Computed values

compound & space group & system & functional & remark & result & measured \\
\hline
thiospinel NiCo2S4 & - & As_{S} defect, with 12.5% arsenic & DFT (PBE) & - & density of states within about 0.4 eV of the Fermi level 0.449 states/eV per atom & - \\
BiSb3Te6 & #6 & 2D sheet, number of layers: 1 & HSE06+D3(BJ) & - & computed band gap 1.12 eV & bulk BiSb3Te6 (alloy, R-3m): band gap = 0.17 eV (FTIR absorption edge) \\
YAl3N4 & #8 & - & HSE06@PBE & - & computed band gap 3.59 eV & - \\
Mg2Zn5O7 & #160 & - & DFT (PBEsol) & - & computed widest gap near the Fermi level 0.938 eV; computed gap between filled and empty levels 0.938 eV & - \\
C & #69 & - & rVV10 & without LO-TO splitting & highest zone-center phonon frequency 1543 cm-1 & C (Fmmm): highest zone-centre phonon = 1584 cm⁻¹ (nanostructure, Raman) \\
Zr3S4Se2 & - & neutral Zr vacancy (site 2 of 2) in a sheet, 27-atom cell, from the pure elements & MACE-MPA-0 (machine-learned potential) & - & formation energy 7.65 eV & - \\
Mg2Hg & #62 & - & DFT (PBE) & - & density of states within about 0.4 eV of the Fermi level 0.344 states/eV per atom & - \\
NaCrSe2 & #166 & - & DFT (LDA) & - & largest spin moment on one atom 3.016 μB & ordered moment = 2.36 μB (for Cr, powder neutron diffraction) \\
MgZr2TiBi2 & Immm & (100) surface, 4.2 Å film & DFT (PBE) & - & mean distance to the nearest neighbour 2.963 Å; distance between the film's outermost nuclei 2.874 Å; shortest distance between two atoms 2.922 Å & - \\
rock-salt ZrN & #225 & - & DFT (PBE) & - & lattice constant a 4.596 Å & a = 4.578 Å (fcc) \\
IrPdGe & P4/nmm & (100) surface, 7.7 Å film & DFT (PBEsol) & - & density of states within about 0.2 eV of the Fermi level 0.713 states/eV per atom & - \\
Ni6AuCu2Sn3 & P-3m1 & (10-10) surface, 10.9 Å film & r2SCAN+rVV10 & - & work function 4.68 eV & - \\
TiNbO4 & - & thin (100)-oriented layer, ~10 Å thick ({110} of the parent tetragonal lattice) & AM05 & - & computed band gap 0.00 eV & - \\
ordered Ga0.6Al0.4As0.4Sb0.6 & #160 & - & PET-MAD-S 1.6 (machine-learned potential) & - & formation energy -0.35 eV/atom & - \\
WMoSe2Te2 & P3m1 & S substituting for Se (next to 3 Mo), 1 in 8 & rVV10 & - & computed widest gap near the Fermi level 0.608 eV; computed gap between filled and empty levels 0.608 eV & - \\
YTaMo2W2 & Imm2 & - & DFT (PBEsol) & - & volume 18.0 Å³/atom & - \\